According to WC, trigonal BeZnS2 (P3m1, No. 156) (uniaxial strain ε = -3% along [1-100]) has a theoretical smallest direct gap of 2.976 eV.
At the HSE12s level, LiLa2NbO6 (R3) shows a theoretical smallest direct gap of 5.515 eV.
At the GW (G0W0 from HSE06) level, CuPt-ordered GaAlAs2 (R3m) (+1.5% biaxial strain in the (0001) plane, other dimensions held) shows a theoretical smallest direct gap of 1.784 eV.
According to DD-r2SCANH, monoclinic PbZn3Se2Te2 (Cm, No. 8) (same cell size and shape as CdZn3Se2Te2) has a theoretical smallest direct gap of 1.914 eV.
Experimentally, CdGa2Se4 (I-4) has a smallest direct gap of 2.5 eV (photoconductivity). At the GW (G0W0 from r2SCAN) level, CdGa2Se4 (P-42m) shows a theoretical smallest direct gap of 2.279 eV.
According to HISS, tetragonal CuTlTe2 (I-42d, No. 122) (remark: doubtful) has a theoretical smallest direct gap of 0.472 eV.
According to M06-HF, cubic ordered In0.875Al0.125As (F-43m, No. 216) has a theoretical smallest direct gap of 5.135 eV.
According to r²SCAN, B3NP2 (Imm2) (-3% uniaxial strain along [010]) has a theoretical smallest direct gap of 1.431 eV.
According to r2SCAN+D3(BJ)-ATM, Ag2TeI4 (I4/m) (+1.6% biaxial strain in the (100) plane, other dimensions held) has a theoretical smallest direct gap of 1.785 eV.
At the RS-DDH level, orthorhombic AgNCO (Cmcm, No. 63) (+1.6% equibiaxial strain in (010)) shows a theoretical smallest direct gap of 4.270 eV.
In experiments on unstrained AlP (F-43m), the smallest direct gap is 3.62 eV. According to GLLB-SC, zincblende AlP (+3% equibiaxial strain in (111)) has a theoretical smallest direct gap of 3.976 eV.
At the r²SCAN level, double perovskite Sr2AlTaO6 (ε_biax = +3% in the (110) plane, all other strains zero) shows a theoretical smallest direct gap of 3.948 eV.
At the HSE level, tetragonal B2NAs (P-4m2, No. 115) (at p = 7.5 GPa) shows a theoretical smallest direct gap of 0.849 eV.
As measured, unstrained MgO (rock salt, Fm-3m) has a band gap of 7.83 eV. According to CAM-B3LYP, cubic MgO (Fm-3m, No. 225) (uniaxial strain ε = -1% along [001]) has a theoretical smallest direct gap of 10.02 eV.
At the DD-r2SCANH level, orthorhombic ordered Sn0.2Si0.8C (Imm2, No. 44) shows a theoretical smallest direct gap of 2.107 eV.
When unstrained GeS (Pnma) is measured, the smallest direct gap is 1.6 eV (single crystal, room-temperature absorption). At the HSE level, orthorhombic GeS (Pnma) (+0.8% uniaxial strain along [001]) shows a theoretical smallest direct gap of 1.799 eV.